Simulation summary

With DFT-r2SCAN, we obtain for molybdenum cobalt boride (MoCo₂B₄) [Immm] a modulus of rigidity (G) of 199 GPa and a Young's modulus (Y) of 494 GPa. Experimentally, MoCo2B4 (Immm) has a Young's modulus of 420 GPa (nanoindentation). With r²SCAN, from the Fermi surface, we obtain for CaIrCu [Imma] an average plasma frequency of 4.19 eV. With r²SCAN+rVV10, we obtain for orthorhombic perovskite bismuth indate [Pna2₁] a K_0 of 111 GPa. Calculations on Lu₂Hf₂O₇ (lutetium hafnate) [C2/m] with DFT-r2SCAN yield a density of 7.92 g/cm³, an energy above the convex hull of competing phases of 129 meV/atom and an E_coh per atom of 7.47 eV/atom. Experimentally, Lu2Hf2O7 (disordered fluorite, Fm-3m) has a density of 9.4 g/cm³ (approximate value). Calculations on a neutral Ag vacancy (V(Ag)) in AgBiGeTe₃ [Imm2] (Ag-rich growth conditions) with r²SCAN+rVV10 yield a ΔE_f of 0.12 eV. Calculations on the (11-1) surface of Ba8Sr7Bi8In8ZrO48 [P1] with DFT-r2SCAN yield a γ_surf of 1.07 J/m2. Calculations on BS (boron monosulfide) [R3m] with optB86b-vdW yield a ΔH_f of -0.46 eV/atom. Calculations on In₃₂O₄₇S [C2] with r²SCANh yield a cell volume per atom of 12.8 Å3/atom. With DFT-r2SCAN, we obtain for Pt4Cu3Al [I4/mmm] a modulus of rigidity (G) of 69 GPa and a Young's modulus (Y) of 187 GPa. With DFT-r2SCAN, we obtain for intermetallic Mg₃NiRh₂ (100) [Cmmm] (NSP calculation) a γ_surf of 1.64 J/m2. With DFT (LDA), we obtain for the (010) surface plane of hafnium iron silicide (Hf₃Fe₂Si₃) [Cmcm] (NSP calculation) a γ_surf of 2.07 J/m2. With r²SCAN+rVV10, we obtain for AgCuIn₂Sn₂S₈ [C222₁] a density of 4.95 g/cm³, an energy above the convex hull of competing phases of 6 meV/atom and an E_coh per atom of 3.74 eV/atom. Calculations on TaNb2O6 [P42/mnm] with DFT-PBEsol yield a modulus of rigidity (G) of 101 GPa and a Young's modulus (Y) of 267 GPa. Calculations on yttrium gold silicide (Y₃Au₇Si₄) [C2/m] with DFT-r2SCAN yield a ΔH_f of -0.63 eV/atom. Calculations on the (110) surface plane of yttrium iridium silicide (YIrSi₃) [I4mm] with DFT-r2SCAN yield a γ_surf of 1.47 J/m2. Calculations on bismuth selenide (Bi₃Se₄) [R3̄m] with r²SCAN+rVV10 yield a density of 7.69 g/cm³, an energy above the convex hull of competing phases of 76 meV/atom, an E_coh per atom of 2.98 eV/atom and a DOS at the Fermi level of 0.37 per eV per atom. With DFT-HSE06, we obtain for InSiS₃ [P1] a calculated E_g^dir of 3.62 eV and a calculated energy gap including spin-orbit interaction of 3.54 eV. With DFT-r2SCAN, we obtain for the (210) surface plane of titanium zinc nitride (Ti₃Zn₂N) [P4₁32] a γ_surf of 2.19 J/m2. Calculations on intermetallic Zr₃Co₈Al (0001) [R3m] with DFT-r2SCAN yield a γ_surf of 2.22 J/m2. With DFT-r2SCAN, we obtain for intermetallic ErPt (101) [Pnma] an electron work function of 2.80 eV. Calculations on AlSb24As7S48 [Cm] with r²SCAN+D4 yield a net magnetic moment μ of 0.00 Bohr magnetons per atom. Calculations on the (101̄) surface plane of calcium gold silicide (Ca₂AuSi₂) [C2/m] with the study of adsorption in HSE06+D4 (starting from r²SCAN's structures) yield a ΔE_ads of H (HSE06-D4) of -0.57 eV, a CO adsorption energy (HSE06+D4) of -1.34 eV and a hydrogen adsorption energy minus CO adsorption energy from HSE06 with the D4 dispersion correction of 0.78 eV. With DFT-PBEsol, we obtain for intermetallic MgZr₈ [Cmcm] a K_0 of 91 GPa. With r²SCAN+rVV10, we obtain for the (21-31) surface of Y2ReAl3 [R-3m] an electron work function of 3.51 eV.